Calculated properties

With rVV10, we obtain for Sn₃Si₄C₃Ge₄ [R3m] (pressure: 6 GPa) a volume of 18 Å³/atom.
Calculations on zinc silicon nitride [P3m1] (+1% axial strain in the [0001] direction) with GGA-PBEsol yield a mean transverse strain of -0.191 %.
With DFT-LDA, we obtain for 24R-SiC [R3m] (+2.4% biaxial strain in the (0001) plane) a volume of 11 Å³/atom. Experiment gives unstrained SiC (24-layer polytype, R3m) a volume of 10.37 Å³/atom (diffraction).
With AM05, we obtain for wurtzite InP [P63mc] a bulk modulus of 64 GPa. Measurements on InP (F-43m) find a bulk modulus of 72.9 GPa.
With DFT-LDA, we obtain for TiNbS₄ [P-3m1] a density of states within about 0.2 eV of the Fermi level of 0.418 states/eV per atom.
Calculations on YRbS₂ [R-3m] with RPBE yield a hole mass (harmonic mean over directions) of 0.625 m_e.
Calculations on Zr₂SnBaO₆ [Pmm2] (under biaxial strain of -0.5% in the (001) plane) with GGA-PBEsol (remark: doubtful) yield a hole mass (harmonic mean over directions) of 2.339 m_e.
Calculations on Al₃PAs₂ [P3m1] with GGA-PBE yield a density of 3.204 g/cm³, a mean distance to the nearest neighbour of 2.431 Å, a lattice constant a of 3.999 Å, a lattice constant c of 9.797 Å and a mean distance from the Al site to its 4 nearest neighbours of 2.449 Å.
Calculations on MgZn7O8 [Cm] with PBE+D3(BJ) yield a volume of 12 Å³/atom.
Calculations on LaB6 [Pm-3m] (on the lattice of CaB6) with DFT-LDA yield a density of states within about 0.2 eV of the Fermi level of 0.131 states/eV per atom.
With GGA-PBEsol, we obtain for NbTa₃Li₂Na₂O₁₂ [R3] an energy of formation of -2.7 eV/atom.
Calculations on NbN [I41md] with r2SCAN meta-GGA yield a volume of 11 Å³/atom. Experimentally, NbN (Fm-3m) has a volume of 10.50 Å³/atom (diffraction).
With PBE+D3(BJ), we obtain for Sn₂S₃Se [P2₁/m] (under biaxial strain of -1.5% in the (001) plane) a volume of 23 Å³/atom.
With GGA-PBE, we obtain for NaLaSn2O6 [C2/m] a calculated band gap of 2.3 eV.
Calculations on rocksalt zirconium nitride [Fm-3m] (uniaxially strained by -2.4% along [001], zero transverse strain) with rSCAN yield a calculated band gap of 0.0 eV. In the lab, unstrained ZrN (NaCl type, Fm-3m) shows a band gap of 0 eV (a metal, no gap).
With GGA-PBEsol, we obtain for CuLaO2 [R-3m] a volume of 13 Å³/atom.